First-principles data

CdI2-type HfSe2 by GW (G0W0@LDA) => theoretical smallest direct gap 2.013 eV; vs expt.: smallest direct gap 2.02 eV (1T, reflectivity)
calcite-type CdCO3, +4.5% isotropic strain within the (0001) plane by MS2 => electron effective mass 0.50 electron masses
antiperovskite Ca3SnO, shear strain of +4.5% between the [001] and [110] directions by r2SCAN (remark: without LO-TO splitting) => highest zone-center phonon 308 cm⁻¹
TiS2, sheet by HSE06 => theoretical smallest direct gap 1.140 eV
Co3NiSi4 (No. 146), at 1.5 gigapascals by r2SCAN => volume 10.6 Å³ per atom
HfPtGe2 (No. 31), -1% isotropic strain within the (001) plane by PBE => density of states within about 0.2 eV of the Fermi level 0.383 states/eV per atom, energy relative to the unstrained cell 1.954 meV/atom, mean in-plane stress, positive in tension -1.678 GPa
HfZrNbSe6 (P3m1), on the lattice of HfZrNbS6 by PBE+D3(BJ) => mean distance to the nearest neighbour 2.612 Å, mean distance from the Se site to its 3 nearest neighbours 2.612 Å
BN (No. 42), +1.5% (010) biaxial strain, out-of-plane dimension fixed by GFN1-xTB (tight binding) => energy relative to the unstrained cell 13.37 meV/atom, mean in-plane stress, positive in tension 14.82 GPa
ordered PbS0.4Se0.6 (No. 166) by PET-OMat-S (machine-learned potential) => volume 28.8 Å³ per atom
MgCdZnO3 (No. 156), +0.5% isotropic strain within the (0001) plane by PBEsol => lattice constant a 3.360 Å, lattice constant c 16.25 Å, density 5.228 g/cm³, mean distance to the nearest neighbour 2.014 Å, shortest distance from Mg to its first shell of neighbours 1.966 Å, longest distance from Mg to its first shell of neighbours 2.021 Å
ordered Si0.5Sn0.5 (No. 156) by LDA => density of states within about 0.2 eV of the Fermi level 0.180 states/eV per atom
SrMgSe2 (No. 166), +1.5% (0001) biaxial strain, out-of-plane dimension fixed by PBEsol => lowest optical phonon at the zone centre (negative if imaginary) 109.9 cm⁻¹